First-principles data

With PBE+U, we obtain for SnPdEu (#62) a magnetic moment of 2.4 μB/atom.
Calculations on a sheet of FeCl2 (on the lattice of MgCl2) with HSE yield a magnetic moment of 1.3 μB/atom.
Calculations on AgCo4Mn3O12 (#204) with PBE+U yield a magnetic moment of 0.9 μB/atom.
With LDA (VWN), we obtain for RuPt2CoSi4 (#6) a magnetic moment of 0.0 μB/atom.
With r²SCAN, we obtain for V2InAgO6 (#123) (pressurized to 16 GPa) a magnetic moment of 0.1 μB/atom.
Calculations on NiP2O6 (#162) with WC (remark: not the ground state) yield a magnetic moment of 0.2 μB/atom.
Calculations on Mn2RbCsF8 (#129) with r²SCAN yield a magnetic moment of 0.7 μB/atom.
With GGA-PBE, we obtain for Fe5B2Ge (#140) (constrained to the Fe5B2Si lattice) a magnetic moment of 1.1 μB/atom.
As measured, FeLaO3 (orthorhombic perovskite, Pnma) at ambient pressure has a saturation moment per atom of 0.0088 μB (single crystal, in a saturating field, weak ferromagnetic moment of canted antiferromagnet, bulk). Calculations on cubic FeLaO3 (#221) (pressurized to 6 GPa) with revPBE (remark: doubtful) yield a magnetic moment of 0.6 μB/atom.
With GGA-PBE, we obtain for RuPbO4 (#65) (pressurized to 12 GPa) a magnetic moment of 0.0 μB/atom.
Calculations on VZr2HfN4 (#25) (constrained to the HfZr2TiN4 lattice) with HSE yield a magnetic moment of 0.3 μB/atom.
With GGA-PBE, we obtain for ReTiS4 (#187) (constrained to the TiReSe4 lattice) a magnetic moment of 0.0 μB/atom.
With vdW-DF, we obtain for NiAgCo (#156) (ε_[0001] = -1.5%, uniaxial) (remark: doubtful) a magnetic moment of 0.0 μB/atom.
Calculations on MnPSe3 (C2/m) (on the lattice of MnPS3) with GGA-PBE yield a magnetic moment of 0.9 μB/atom.
Calculations on MnAg2SiO4 (#164) with PBE+D3(BJ) yield a magnetic moment of 0.3 μB/atom.
When GaPtMn (P63/mmc) is measured, the saturation moment per atom is 0.8767 μB (Ni2In type, powder, 4 K, VSM magnetometry). Calculations on GaPtMn (#194) with GGA-PBE yield a magnetic moment of 1.1 μB/atom.
Calculations on SnCuGd (#186) (+2% uniaxial deformation along [1-100], cell otherwise fixed) with GGA-PBEsol yield a magnetic moment of 2.4 μB/atom.
With GGA-PBEsol, we obtain for MnPdF4 (Cmmm) (spins alternating (001) planes) a magnetic moment of 0.0 μB/atom.
With GGA-PBEsol, we obtain for Co5CuO8 (#216) a magnetic moment of 0.3 μB/atom.
Calculations on CoInNi (P3m1) with GGA-PBEsol yield a magnetic moment of 0.0 μB/atom.
Calculations on AlMn3Mg2Se8 (#166) (biaxially strained by +2% in the (11-20) plane) with GGA-PBEsol yield a magnetic moment of 0.9 μB/atom.
Calculations on Pb2Pd3Co5Ge2 (#25) (pressurized to 4.5 GPa) with GGA-PBE yield a magnetic moment of 0.2 μB/atom.
Experimentally, GaCo2Fe (Fm-3m) has a saturation moment per atom of 1.3 μB (low temperature compared to Tc, SQUID magnetometry). Calculations on GaCo2Fe (#65) with r²SCAN yield a magnetic moment of 1.3 μB/atom.
Calculations on Sn2Co3Mn3 (#38) ((001) in-plane biaxial strain of -3%, no out-of-plane cell relaxation) with GGA-PBEsol yield a magnetic moment of 1.2 μB/atom.
Calculations on Fe2Se3O9 (P63/m) (+1.5% uniaxial strain along [0001]) with r²SCAN (remark: not the ground state) yield a magnetic moment of 0.7 μB/atom.
With PW91, we obtain for LiBiCr4O8 (Imm2) a magnetic moment of 0.0 μB/atom.
With GGA-PBE, we obtain for Ti2VSe3Te3 (P3m1) (on the lattice of Hf2VSe3Te3) a magnetic moment of 0.1 μB/atom.
With GGA-PBEsol, we obtain for rhombohedral Cr2Se3 a magnetic moment of 1.2 μB/atom.
Calculations on Cu2CoPt (#160) with GGA-PBEsol yield a magnetic moment of 0.5 μB/atom.
With HSE, we obtain for NiO8ICl (R3) a magnetic moment of 0.2 μB/atom.
In experiments on MnNi3 (Pm-3m), the saturation moment per atom is 1.1 μB (Cu3Au type, 0 K, ordered state). Calculations on L12 MnNi3 with GGA-PBE yield a magnetic moment of 1.1 μB/atom.
Calculations on CuSc2S3Se (#187) (ε_[11-20] = -1.5%, uniaxial) with PBE+D3(BJ) yield a magnetic moment of 0.1 μB/atom.